Calculated properties

LiBO2 [P21/c]; optB86b-vdW; formation energy from the elements: -2.50 eV atom⁻¹ [measured: formation enthalpy = -1032.2 kJ/mol (298.15 K)]
beta-pyrochlore KOs2O6; r²SCAN+rVV10, corrected for spin-orbit coupling; formation energy from the elements: -1.34 eV atom⁻¹
AuGa2 [Fm-3m]; SCAN; formation energy from the elements: -0.36 eV atom⁻¹
zircon LuVO4; PBE; formation energy from the elements: -2.98 eV atom⁻¹
rock-salt UN; PBE; formation energy from the elements: -1.31 eV atom⁻¹ [measured: formation enthalpy = -70.7 kcal/mol (NaCl type, 298 K)]
Sr2SnS3F2 [Pnma]; r²SCAN+rVV10; formation energy from the elements: -2.47 eV atom⁻¹
ThOSe [P4/nmm]; PBE0; formation energy from the elements: -3.16 eV atom⁻¹
rock-salt DyAs; PBEsol; formation energy from the elements: -1.57 eV atom⁻¹ [measured: formation enthalpy = -78.1 kcal/mol (NaCl structure)]
B20 PtAl [P213]; r²SCAN+D4; formation energy from the elements: -1.11 eV atom⁻¹ [measured: formation enthalpy = -47.95 kcal/mol, or -1.04 eV/atom (298 K)]
K2FeGe3Se8 [P21]; r²SCAN+D3 (remark: D3 may have made this false); formation energy from the elements: -0.66 eV atom⁻¹
orthorhombic Ag2SO4 [Fddd]; HSE06; formation energy from the elements: -0.95 eV atom⁻¹ [measured: formation enthalpy = -170.5 kcal/mol (II, 298 K)]
SbSeI [Pnma]; rev-vdW-DF2; formation energy from the elements: -0.32 eV atom⁻¹ [measured: formation enthalpy = -77.31 kJ/mol, or -0.2671 eV/atom (powder, 298 K, electromotive force)]
HfAg [P4/nmm]; r²SCAN0; formation energy from the elements: -0.10 eV atom⁻¹
Cr2(SO4)3 [R-3]; SCAN; formation energy from the elements: -1.79 eV atom⁻¹ [measured: formation enthalpy = -2931 kJ/mol (298 K)]
melilite-type Sr2CdGe2OS6; PBE; formation energy from the elements: -1.23 eV atom⁻¹
Sb2O3 [Fd-3m]; HSE06+D3; formation energy from the elements: -1.29 eV atom⁻¹ [measured: formation enthalpy = -711.3 kJ/mol (cubic, 298 K)]